Calculated properties

We ran r2SCAN meta-GGA on half-Heusler LaPtBi and found that its volume is 28 Å³/atom.
When trigonal BaAl2ZrO6 [P-3m1] is calculated with GGA-PBEsol, the hole mass (harmonic mean over directions) is 1.360 m_e, the shear modulus (Hill average) is 52.15 GPa, the Young's modulus (Hill average) is 140.1 GPa, the elastic constant C11 is 171.8 GPa and the elastic constant C12 is 105.5 GPa.
We ran SevenNet-0 (machine-learned potential) on tetragonal RbK2ReO4 [I-4] ((001) in-plane biaxial strain of +0.8%) and found that its lowest optical phonon at the zone centre (negative if imaginary) is 67.43 cm⁻¹.
When SnGe3SeTe3 [Pm] is calculated with r2SCAN+rVV10+SOC, the theoretical smallest direct gap is 0.592 eV.
We ran mBEEF on PdRu7Si4 [I-42m] and found that its formation energy is -0.2 eV/atom.
When tetragonal SrCuSeF [P4/nmm] (under uniaxial strain of -1% in the [110] direction) is calculated with HISS, the volume is 18 Å³/atom. Measurements on unstrained SrCuSeF (P4/nmm) find a volume of 18.25 Å³/atom (diffraction).
When tetragonal Sn4PbTe5 [I4] is calculated with r2SCAN meta-GGA (remark: doubtful: the gap is so narrow that the bands may be inverted), the hole mass (harmonic mean over directions) is 0.042 m_e.
When trigonal HfNb2C3 [P-3m1] is calculated with SevenNet-l3i5 (machine-learned potential), the elastic constant C44 is 190.9 GPa, the Poisson's ratio (Hill average) is 0.246, the longitudinal speed of sound in a polycrystal is 7.239 km/s, the transverse speed of sound in a polycrystal is 4.200 km/s and the elastic Debye temperature is 609.6 K.